DFT results

## ordered GaTe0.5Se0.5 in P-6m2, P-6m2 order with 5% unlike pairs
DFT (LDA) results
calculated band gap: 0.19 eV
experiment: GaTe0.5Se0.5 (alloy, monoclinic, C2/m): band gap = 1.8 eV (nanostructure, photoluminescence)

## MnZnO2 in Pmc21
PET-OMat-S (machine-learned potential) results
bulk modulus: 114 GPa

## ordered Sn0.5Si0.5Se2 in P2
MACE-MPA-0 (machine-learned potential) results
volume: 29.8 Å³ per atom

## HgPt2S3 in P-3m1
DFT (r2SCAN) results
energy of formation: -0.45 eV per atom

## Cu4BeO6 in R-3m
DFT-PBEsol results
calculated band gap: 0.00 eV

## ordered W0.25Mo0.75Te2 in P-6m2
rev-vdW-DF2 results
volume: 25.4 Å³ per atom

## MgCa3O4 in P4/mmm
HSE03 results
calculated band gap: 5.28 eV

## Al4N3As in P3m1, on the lattice of Al4N3P
r2SCAN+D3(BJ) results
remark: doubtful: a control may not isolate what it is meant to, or may not be quite as described
density of states within about 0.4 eV of the Fermi level: 0.148 states/eV per atom